Computed values

SrSiF6 (I4/m) by DFT-PBE => volume 17 Å³ per atom
AgBaYS$_3$ (Cmcm) by DFT-PBE => volume 25 Å³ per atom
Cs$_3$AcI$_6$ (R-3c) by DFT-PBE => volume 61 Å³ per atom
AgInI$_4$ (R3) by DFT-PBE => volume 56 Å³ per atom
K$_2$FeCl$_5$ (P4/mmm) by r²SCAN+U => volume 29 Å³ per atom
LaRuI (P-3m1) by r²SCAN+rVV10 => volume 31 Å³ per atom
BaNi$_5$P$_3$ (Cmcm) by DFT-r2SCAN => volume 14 Å³ per atom
Zr$_3$N$_4$ (I4/mmm) by DFT-PBE => volume 13 Å³ per atom [measured: Zr3N4 (I-43d): volume 10.94 Å³/atom (diffraction)]
MnCoAl2 (I4/mmm) by DFT-PBE => volume 12 Å³ per atom
Sc$_2$TiFe$_3$Si$_3$ (Ima2) by DFT-PBE => volume 14 Å³ per atom
TlOs$_2$O$_4$(PO$_4$) (P1) by DFT-r2SCAN => volume 14 Å³ per atom
Ni$_3$Fe$_2$SiO$_8$ (R-3m) by DFT-r2SCAN => volume 10 Å³ per atom
NiAs-type MnSe by r²SCANh => volume 20 Å³ per atom [measured: MnSe (P63mc): volume 24.70 Å³/atom (diffraction)]
UNi$_2$Si$_2$ (P4/nmm) by DFT-r2SCAN => volume 15 Å³ per atom [measured: UNi2Si2 (I4/mmm): volume 15.01 Å³/atom (diffraction)]
LiNiFeO$_3$ (C2/m) by r²SCAN+U => volume 9 Å³ per atom
La$_2$NiRhO$_6$ (P2$_1$/c) by DFT-r2SCAN => volume 12 Å³ per atom